{"formula": "tetragonal LiZnPSe4", "sg": "I-4", "case": "same cell size and shape as LiZnPS4", "xc": "EV93", "computed VBM–CBM gap [eV]": 1.7}
{"formula": "orthorhombic TaNb2V3Mn6", "sg": "Cmmm", "xc": "r2SCAN", "volume per atom [Å3/atom]": 13}
{"formula": "ZrIrSb", "sg": "F-43m", "measured": "smallest direct gap = 1.9 eV (powder, diffuse reflectance)", "xc": "DD-RSH-CAM", "computed Eg (direct) [eV]": 2.393}
{"formula": "delafossite copper tantalum nitride", "case": "same cell size and shape as NaTaN2", "xc": "r2SCAN", "remark": "doubtful", "electron effective mass m* [mₑ]": 0.83}
{"formula": "Sr3CaSe8", "sg": "P2", "case": "+0.8% uniaxial strain along [001]", "xc": "PET-MAD-S 1.6+D3(BJ) (machine-learned potential)", "ΔE vs. the undeformed cell [meV per atom]": 0.138, "uniaxial tensile stress (negative in compression) [GPa]": 0.198}
{"formula": "trigonal Cd2Zn2SeTe3", "sg": "P3m1", "xc": "Stillinger-Weber (force field)", "volume per atom [Å3/atom]": 29}
{"formula": "trigonal Ge2Si3C3", "sg": "P3m1", "case": "+1.5% [11-20]/[1-100] shear strain", "xc": "HSE06", "density of states N(E) averaged over approximately EF ± 0.2 eV [states/eV per atom]": 0.203, "ΔE vs. the undeformed cell [meV per atom]": 1.228, "shearing stress [GPa]": 2.023}
{"formula": "monoclinic SnSiGe2", "sg": "Pm", "xc": "PBEsol", "volume per atom [Å3/atom]": 25}
{"formula": "tetragonal BaO2", "sg": "I4/mmm", "case": "+3.6% shear strain between [001] and [110]", "measured": "unstrained BaO2 (I4/mmm): highest zone-centre phonon = 843 cm⁻¹ (powder, Raman)", "xc": "r2SCAN", "remark": "without LO-TO splitting", "highest Γ-point phonon frequency [cm-1]": 909}
{"formula": "SiTe2", "sg": "Ibam", "xc": "optPBE-vdW", "maximum zone-centre phonon frequency ω_max of the modelled cell [cm-1]": 390.6}
{"formula": "BaAuSiGe2", "sg": "I4mm", "xc": "HSEsol+SOC", "computed VBM–CBM gap [eV]": 0.0}
{"formula": "tetragonal YAu2Al2", "sg": "I4/mmm", "xc": "r2SCAN", "cell parameter a [Å]": 4.120, "unit cell dimension c [Å]": 11.57, "calculated density [g cm⁻³]": 9.077, "average nearest-neighbor distance [Å]": 2.696}
{"formula": "trigonal CaMg2SbAs", "sg": "P3m1", "xc": "PBEsol", "remark": "without LO-TO splitting", "highest Γ-point phonon frequency [cm-1]": 262}
{"formula": "triclinic CsRbHOCl", "sg": "P1", "case": "(001) biaxial strain, ε = +0.75%", "xc": "HSE06", "frequency of the lowest Γ-point optical mode (negative values denote imaginary frequencies) [cm-1]": 34.30}
{"formula": "Pt5GaP", "sg": "P4/mmm", "case": "-3% uniaxial strain along [110]", "xc": "SevenNet-l3i5 (machine-learned potential)", "remark": "without LO-TO splitting", "highest Γ-point phonon frequency [cm-1]": 330}
{"formula": "cubic ZrNi2Sn", "sg": "Fm-3m", "measured": "volume = 15.38 Å³/atom (diffraction)", "xc": "PET-OMat-S (machine-learned potential)", "volume per atom [Å3/atom]": 16}